GGA-PBE gives M-TaYO₄ a G_VRH of 67.32 GPa, an E_VRH of 175.1 GPa, a Poisson's ratio from the Hill-averaged bulk and shear moduli of 0.300, an aggregate compressional wave velocity VP of 5.660 km s⁻¹ and a shear sound speed (polycrystalline) of 3.023 km s⁻¹. When TaYO4 (P2/c) is measured, the Young's modulus is 182 GPa (film, nanoindentation).
GGA-PBEsol predicts that cubic TiCaO₃ (space group Pm3̄m, No. 221) (at 2.5 GPa) has a G_VRH of 114.4 GPa, an E_VRH of 288.3 GPa, an elastic stiffness constant C11 of 387.1 GPa, an elastic stiffness constant C12 of 106.2 GPa, an elastic stiffness constant C44 of 99.76 GPa and a Poisson's ratio from the Hill-averaged bulk and shear moduli of 0.260. Measurements on TiCaO3 (Pnma) at ambient pressure find a shear modulus of 105.5 GPa (polycrystal, pulse-echo ultrasonics). Measurements on TiCaO3 (perovskite, Pnma) at ambient pressure find a Poisson's ratio of 0.25.
r²SCAN+rVV10 gives SnPbI₄ (space group R3̄m, No. 166) a G_VRH of 7.07 GPa, an E_VRH of 18.20 GPa, an elastic stiffness constant C11 of 27.84 GPa, an elastic stiffness constant C12 of 10.20 GPa and an elastic stiffness constant C13 of 8.73 GPa.
MACE-MPA-0 (machine-learned potential) predicts that TaNb₄C₂N₃ (space group P6̄m2, No. 187) has a G_VRH of 123.3 GPa, an E_VRH of 330.3 GPa, an elastic stiffness constant C11 of 540.3 GPa, an elastic stiffness constant C12 of 253.9 GPa, an elastic stiffness constant C13 of 214.1 GPa and an elastic stiffness constant C33 of 637.1 GPa.
PET-OMat-S (machine-learned potential) predicts that Cr₂CsP₂ (space group I4/mmm, No. 139) has a G_VRH of 22.48 GPa, an E_VRH of 53.37 GPa, an elastic stiffness constant C11 of 73.33 GPa, an elastic stiffness constant C12 of 24.22 GPa, an elastic stiffness constant C13 of 8.42 GPa and an elastic stiffness constant C33 of 42.04 GPa.
PET-MAD-S 1.6 (machine-learned potential) predicts that VMo3N4 (space group P2/m) has a G_VRH of 174.9 GPa, an E_VRH of 436.0 GPa, a Poisson's ratio from the Hill-averaged bulk and shear moduli of 0.246, an aggregate compressional wave velocity VP of 7.846 km s⁻¹, a shear sound speed (polycrystalline) of 4.552 km s⁻¹ and a θD from elastic constants of 705.0 K.
MACE-MPA-0 (machine-learned potential) gives Ni3Si (space group Pm-3m) a G_VRH of 96.78 GPa, an E_VRH of 251.7 GPa, an elastic stiffness constant C11 of 292.1 GPa, an elastic stiffness constant C12 of 169.1 GPa, an elastic stiffness constant C44 of 131.2 GPa and a Poisson's ratio from the Hill-averaged bulk and shear moduli of 0.300. In experiments on Ni3Si (Pm-3m), the Young's modulus is 139.3 GPa.
PET-MAD-S 1.6 (machine-learned potential) predicts that In2PSb (space group R3m) has a G_VRH of 23.30 GPa, an E_VRH of 60.74 GPa, an elastic stiffness constant C11 of 84.84 GPa, an elastic stiffness constant C12 of 34.40 GPa, an elastic stiffness constant C13 of 31.96 GPa and an elastic stiffness constant C33 of 98.51 GPa.
LDA predicts that Bi₃Sb (space group Pm, No. 6) (remark: doubtful) has a G_VRH of 15.26 GPa, an E_VRH of 40.77 GPa, a Poisson's ratio from the Hill-averaged bulk and shear moduli of 0.336, an aggregate compressional wave velocity VP of 2.566 km s⁻¹, a shear sound speed (polycrystalline) of 1.276 km s⁻¹ and a θD from elastic constants of 132.7 K.
MACE-MPA-0 (machine-learned potential) predicts that TaLi₇Se₆ (space group R3, No. 146) has a G_VRH of 14.76 GPa, an E_VRH of 38.71 GPa, an elastic stiffness constant C11 of 51.59 GPa, an elastic stiffness constant C12 of 28.32 GPa, an elastic stiffness constant C13 of 22.23 GPa and an elastic stiffness constant C33 of 58.95 GPa.
PET-MAD-S 1.6 (machine-learned potential) predicts that Be₄HgSSe₄ (space group Imm2, No. 44) has a G_VRH of 42.34 GPa, an E_VRH of 106.5 GPa, a Poisson's ratio from the Hill-averaged bulk and shear moduli of 0.257, an aggregate compressional wave velocity VP of 5.000 km s⁻¹, a shear sound speed (polycrystalline) of 2.858 km s⁻¹ and a θD from elastic constants of 356.0 K.
Stillinger-Weber (force field) gives Zn₂SSe (space group P4̄m2, No. 115) a G_VRH of 35.23 GPa, an E_VRH of 92.76 GPa, an elastic stiffness constant C11 of 122.0 GPa, an elastic stiffness constant C12 of 55.14 GPa, an elastic stiffness constant C13 of 69.57 GPa and an elastic stiffness constant C33 of 127.8 GPa.
SevenNet-0 (machine-learned potential) gives Ti₂N₂O (space group Cmc2₁, No. 36) a G_VRH of 24.03 GPa, an E_VRH of 60.76 GPa, a Poisson's ratio from the Hill-averaged bulk and shear moduli of 0.264, an aggregate compressional wave velocity VP of 5.162 km s⁻¹, a shear sound speed (polycrystalline) of 2.921 km s⁻¹ and a θD from elastic constants of 380.1 K.
PET-OMat-S (machine-learned potential) predicts that AuCoTe₄ (space group P2₁/c, No. 14) has a G_VRH of 19.11 GPa, an E_VRH of 52.10 GPa, a Poisson's ratio from the Hill-averaged bulk and shear moduli of 0.363, an aggregate compressional wave velocity VP of 3.198 km s⁻¹, a shear sound speed (polycrystalline) of 1.482 km s⁻¹ and a θD from elastic constants of 171.4 K.
PET-MAD-S 1.6 (machine-learned potential) gives Mo₄WTaP₆ (space group Pmm2, No. 25) a G_VRH of 125.6 GPa and an E_VRH of 310.7 GPa.
MACE-MPA-0 (machine-learned potential) gives ScIn3O6 (space group R3) a G_VRH of 64.80 GPa, an E_VRH of 170.8 GPa, an elastic stiffness constant C11 of 265.7 GPa, an elastic stiffness constant C12 of 134.2 GPa, an elastic stiffness constant C13 of 103.5 GPa and an elastic stiffness constant C33 of 210.2 GPa.
Stillinger-Weber (force field) gives Hg₄Se₃Te (space group P3m1, No. 156) a G_VRH of 16.83 GPa, an E_VRH of 45.21 GPa, an elastic stiffness constant C11 of 70.48 GPa, an elastic stiffness constant C12 of 37.69 GPa, an elastic stiffness constant C13 of 34.94 GPa and an elastic stiffness constant C33 of 76.87 GPa.
EAM (force field) predicts that Ni₃Co₂Fe (space group P2/m, No. 10) has a G_VRH of 67.65 GPa and an E_VRH of 179.0 GPa.
PET-OMat-S (machine-learned potential) gives AlInS₃ (space group P6₃/mmc, No. 194) a G_VRH of 32.31 GPa, an E_VRH of 85.13 GPa, an elastic stiffness constant C11 of 114.8 GPa, an elastic stiffness constant C12 of 75.24 GPa, an elastic stiffness constant C13 of 44.20 GPa and an elastic stiffness constant C33 of 141.8 GPa.
GGA-PBE gives CaSrSn2O6 (space group P4/mmm) a G_VRH of 83.14 GPa, an E_VRH of 209.4 GPa, an elastic stiffness constant C11 of 281.3 GPa, an elastic stiffness constant C12 of 77.91 GPa and an elastic stiffness constant C13 of 75.63 GPa.
MACE-MPA-0 (machine-learned potential) predicts that Si₂CO₆ (space group C2, No. 5) has a G_VRH of 68.37 GPa, an E_VRH of 163.5 GPa, a Poisson's ratio from the Hill-averaged bulk and shear moduli of 0.196, an aggregate compressional wave velocity VP of 8.000 km s⁻¹, a shear sound speed (polycrystalline) of 4.920 km s⁻¹ and a θD from elastic constants of 733.0 K.
PBE+SOC gives zinc-blende MgTe a G_VRH of 13.19 GPa, an E_VRH of 35.14 GPa, an elastic stiffness constant C11 of 45.72 GPa, an elastic stiffness constant C12 of 29.58 GPa and an elastic stiffness constant C44 of 18.33 GPa.
LDA gives SnSi₇ (space group P4̄3m, No. 215) (lattice parameters set to GeSi₇ values) a G_VRH of 58.40 GPa, an E_VRH of 149.0 GPa, an elastic stiffness constant C11 of 169.2 GPa, an elastic stiffness constant C12 of 81.72 GPa, an elastic stiffness constant C44 of 70.86 GPa and a Poisson's ratio from the Hill-averaged bulk and shear moduli of 0.276.
LDA predicts that rock-salt SnSe has a G_VRH of 34.67 GPa, an E_VRH of 87.55 GPa, an elastic stiffness constant C11 of 159.3 GPa, an elastic stiffness constant C12 of 12.58 GPa, an elastic stiffness constant C44 of 19.88 GPa and a Poisson's ratio from the Hill-averaged bulk and shear moduli of 0.263. Experiment gives SnSe (Pnma) a shear modulus of 9.7 GPa (ultrasonic pulse echo), a Young's modulus of 26.4 GPa (ultrasonic pulse echo) and a Poisson's ratio of 0.37 (ultrasonic pulse echo).